SrBiO2Br in Cmcm
functional: GGA-PBEsol
remark: doubtful: it includes the strain energy of another functional's geometry
formation energy: -2.0 eV/atom

NiO in Fm-3m, (001) surface, 6.3 Å thick layer
functional: vdW-DF-cx
remark: not the ground state
density of states within about 0.2 eV of the Fermi energy: 0.959 states/eV per atom
degree of spin polarisation around EF: -38.10 %
max. atomic spin moment ms: 1.262 μB

ordered Hf0.5Ti0.5O2 in Pc, (010) surface, 15.8 Å thick layer
functional: GGA-PBEsol
surface energy: 0.8 J m-2

Ga2BSbAs2 in P3m1, (11-20) surface, 3.9 Å thick layer
functional: PET-OMAD-S+D3(BJ) (machine-learned potential)
surface energy: 0.9 J m-2

Si2GeN4 in P1, Ga_Ge (site 2 of 4), 1 out of 4
functional: r²SCAN
remark: doubtful: the moment doesn't fit the electron count, so bands are partly filled on this k-mesh
M_tot per cell: 0.507 μB
max. atomic spin moment ms: 0.137 μB

CuAl2O4 in Fd-3m
functional: PBE+U
remark: doubtful: the average over energy may be far from the value at the Fermi level itself, and can even change the other way
density of states within about 0.4 eV of the Fermi energy: 0.400 states/eV per atom
degree of spin polarisation around EF: -95.54 %

Pb2SSe in R-3m, (11-20) surface, 8.6 Å film
functional: GGA-PBE
IP: 4.7 eV

Fe2CoPt3Ni2 in R3m
functional: GGA-PBE
density of states within about 0.4 eV of the Fermi energy: 1.103 states/eV per atom
degree of spin polarisation around EF: -53.02 %
max. atomic spin moment ms: 2.847 μB

Na2HCl in R-3m, (11-20) surface, 5.6 Å thick layer
functional: HSE06@PBE
conduction band minimum below the vacuum level: 1.3 eV

NbP in I41md, (110) surface, 7.0 Å film
functional: PW91
remark: doubtful: it includes the strain energy of another functional's geometry
surface energy: 2.2 J m-2

Sb2Te3 in Pnma
functional: PBE+D3(BJ)
mean atomic volume: 32 A^3/atom
lab value: Sb2Te3 (R-3m): volume = 31.24 Å³/atom (diffraction)

anatase TiO2 in I4_1/amd
functional: GGA-PBEsol
lattice constant a: 3.773 Å
lattice parameter c: 9.552 Å
crystallographic density Dx: 3.902 g/cm3
mean nearest-neighbour distance: 1.929 Å
closest atom–atom distance: 1.929 Å
lab value: a = 3.872, c = 9.616 Å (diffraction), density = 3.893 g/cm³ (anatase, 298 K, X-ray diffraction)